Simulation summary

α-cristobalite silica by DFT (r2SCAN) => bulk over shear modulus 0.35, longitudinal sound speed 5.56 km/s, transverse sound speed 4.29 km/s, mean sound speed 4.58 km/s, Debye temperature 561 K, minimum lattice thermal conductivity 1.3 W/(m K); vs experiment: Debye temperature = 475 K (α-cristobalite, calorimetric, low-temperature limit, approximate); SiO2 (C2/c): mean speed of sound = 5.042 km/s (measured elastic constants); SiO2 (amorphous, fused quartz): longitudinal speed of sound = 5.96 km/s; SiO2 (amorphous, vitreous silica): transverse speed of sound = 3750 m/s (ultrasonics)
LaY6Al2 (C2/m) by DFT (r2SCAN) (remark: metallic, and in good metals electrons carry most of the heat) => bulk over shear modulus 1.61, longitudinal sound speed 4.30 km/s, transverse sound speed 2.51 km/s, mean sound speed 2.78 km/s, Debye temperature 266 K, minimum lattice thermal conductivity 0.54 W/(m K)
Ba4Rh3O10 (P21/c) by DFT (r2SCAN) => bulk over shear modulus 2.35, longitudinal sound speed 4.88 km/s, transverse sound speed 2.54 km/s, mean sound speed 2.85 km/s, Debye temperature 344 K, minimum lattice thermal conductivity 0.91 W/(m K)
ternary skutterudite Rh2Ge3Se3 (R-3) by DFT (r2SCAN) => bulk over shear modulus 1.62, longitudinal sound speed 5.39 km/s, transverse sound speed 3.14 km/s, mean sound speed 3.48 km/s, Debye temperature 383 K, minimum lattice thermal conductivity 0.89 W/(m K)